r2SCAN meta-GGA gives the point defect Ga$_{\mathrm{Ti}}$ in α-PbO2-type titanium(IV) oxide (x_Ga = 25%) a lattice constant a of 4.510 Å, a lattice constant b of 5.586 Å, a lattice constant c of 4.906 Å, a mean distance from the doped site to its 6 nearest neighbours of 1.980 Å and a change in volume per atom of 0.753 %.
r2SCAN meta-GGA gives the point defect P$_{\mathrm{C}}$ (site 1 of 6) in TaSi$_5$C$_6$ [P3m1, #156] (x_P = 4.17%) (remark: doubtful: the average over energy may be far from the value at the Fermi level itself, and can even change the other way) a density of states within about 0.4 eV of the Fermi level of 0.138 states/eV per atom.
HSE06 hybrid DFT gives a (100)-oriented surface of CrNbO$_4$ (chromium orthoniobate) [I-4m2, #119] (7.7-Å-thick slab) a calculated band gap of 2.76 eV. When bulk CrNbO4 (alloy, P42/mnm) is measured, the band gap is 2.39 eV (UV-vis diffuse reflectance).
vdW-DF-C09 gives a (10-11)-oriented surface of SnIn$_3$Au$_2$ [R-3m, #166] (4.0-Å-thick slab) a calculated band gap of 0.00 eV.
r2SCAN meta-GGA predicts that the (0001) surface of β-Ge3N4 [P63/m] (4.6 Å film) has an electron affinity of 5.57 eV.
r2SCAN meta-GGA predicts that a (001)-oriented surface of Mo$_5$Ti$_2$ [C2/m, #12] (13.9-Å-thick slab) has a work function of 3.79 eV.
DFT (PBE) gives Ag$_8$Sr$_3$BaAs$_8$ [I4/mmm, #139] a density of 6.712 g/cm³, a mean distance to the nearest neighbour of 2.831 Å, a lattice constant a of 6.278 Å, a lattice constant c of 23.39 Å, a mean distance from Ba to its 16 nearest neighbours of 3.561 Å and a mean distance from Sr to its 16 nearest neighbours of 3.530 Å.
DFT (PBE) predicts that HgCdSe$_2$ [Pmn2$_1$, #31] has a lattice constant a of 4.405 Å, a lattice constant b of 7.621 Å, a lattice constant c of 7.207 Å, a density of 6.464 g/cm³, a mean distance to the nearest neighbour of 2.692 Å and a shortest distance between two atoms of 2.687 Å.
r2SCAN meta-GGA gives a (100)-oriented surface of Al$_4$Ni$_3$Pt [Cmmm, #65] (11.6-Å-thick slab) a calculated band gap of 0.00 eV.
PET-MAD-S 1.6 (machine-learned potential) gives the point defect Sb$_{\mathrm{Sn}}$ in SnGaPt$_6$ [P4/mmm, #123] (1 out of 4) a substitution energy of 0.61 eV.
DFT-LDA gives In2Al5 [C2/m] a volume of 18.8 Å³/atom.
r2SCAN meta-GGA gives GaAlLu$_2$B$_8$ [Amm2, #38] (remark: doubtful) a density of states within about 0.4 eV of the Fermi level of 0.111 states/eV per atom.
PBE+D3 gives the neutral point defect V$_{\mathrm{O}}$ (site 1 of 2) in Al$_3$GaO$_6$ [R3, #146] (supercell of 40 atoms) a calculated widest gap near the Fermi level of 3.525 eV and a calculated gap between filled and empty levels of 3.525 eV. Experimentally, Al3GaO6 (alloy, R-3c) has a band gap of 7.88 eV (film, XPS energy-loss onset).
DFT (PBEsol) gives vanadium substituting for Zr (site 3 of 3) in ZrSiC$_2$ [P3m1, #156] (x_V = 11.1%) (remark: doubtful) a net spin moment of the cell of 0.250 μB and a largest spin moment on one atom of 0.074 μB.
DFT (PBE) gives B substituting for N (site 7 of 8) in Ta3Nb3V2N8 [P3m1] (12.5% B) a density of states within about 0.4 eV of the Fermi level of 0.270 states/eV per atom.
r2SCAN meta-GGA predicts that AlMo$_2$Nb [Ama2, #40] (remark: doubtful) has a density of states within about 0.4 eV of the Fermi level of 0.590 states/eV per atom.
DFT (PBE) gives SrMg [Pm-3m] a lattice constant a of 4.184 Å, a density of 2.537 g/cm³, a mean distance to the nearest neighbour of 3.624 Å and a shortest distance between two atoms of 3.624 Å.
DFT (PBEsol) predicts that the neutral point defect V$_{\mathrm{F}}$ in matlockite-type BaFCl [P4/nmm, #129] (24-atom simulation cell, with respect to the elemental phases) has a formation energy of 6.25 eV.
DFT (PBEsol) predicts that the point defect Ge$_{\mathrm{Sb}}$ (next to 4 Ga) in Ga$_3$In$_2$Sb$_5$ [Imm2, #44] (x_Ge = 10%) has a calculated gap between filled and empty levels of 0.000 eV.
HSE06 hybrid DFT predicts that a (110)-oriented surface of ScYN$_2$ [P4/mmm, #123] (21.3-Å-thick slab) has a calculated band gap of 1.01 eV.
DFT-LDA predicts that a nanosheet of Sb$_2$Ge$_3$O$_9$ [P6$_3$/m, #176] (number of layers: 2) has an electron affinity of 2.25 eV.
vdW-DF-C09 gives cubic CsPbBr3 [Pm-3m] a calculated band gap of 1.38 eV.
MEAM (force field) gives a (0001)-oriented surface of hcp nickel (4.1-Å-thick slab) a surface energy of 1.60 J/m2. Experiment gives Ni (Fm-3m) a mean surface energy of 2.28 J/m².
DFT (PBE) predicts that the point defect Ti$_{\mathrm{Nb}}$ (site 1 of 2) in Nb$_2$LiNaO$_6$ [R3, #146] (x_Ti = 25%) has a net spin moment of the cell of 0.998 μB and a largest spin moment on one atom of 0.151 μB.